When TiTaCo4Ir2 (Pmm2) is calculated with r2SCAN meta-GGA (remark: doubtful), the density of states within about 0.2 eV of the Fermi level is 0.668 states/eV per atom, the spin polarisation near the Fermi level is -70.45 %, the largest spin moment on one atom is 1.727 μB and the orbital moment of the most magnetic element is 0.049 μB.
When Mn2Co3Al (Cmmm) (-0.5% strain applied along the [001] axis) is calculated with DFT (PBEsol), the magnetic moment is 1.34 μB per atom.
We ran evGW0@r²SCAN on Se2I (C2/m) and found that its calculated band gap is 1.03 eV.
When CuZr2Sb3 (P-4m2) (+2% biaxial strain in the (001) plane) is calculated with DFT (PBEsol), the lattice constant a is 3.956 Å, the lattice constant c is 8.406 Å, the density is 7.715 g/cm³, the mean distance to the nearest neighbour is 2.899 Å, the shortest distance from Zr to its first shell of neighbours is 2.950 Å and the longest distance from Zr to its first shell of neighbours is 3.054 Å. In the lab, unstrained CuZr2Sb3 (P-4m2) shows a = 3.94 Å (powder X-ray diffraction).
When Li2InNiF8 (Cmmm) is calculated with HSE06 hybrid DFT, the calculated band gap is 3.12 eV.
We ran PET-OMat-S (machine-learned potential) on LaErLi2Si2 (P-3m1) and found that its lowest optical phonon at the zone centre (negative if imaginary) is 77.07 cm⁻¹.
We ran r2SCAN meta-GGA on chalcopyrite CuInS2 (+3% strain applied along the [100] axis) and found that its median energy of the optical transitions is 4.210 eV.
When YRu2BP (Cmcm) is calculated with HISS, the volume is 14.6 Å³ per atom.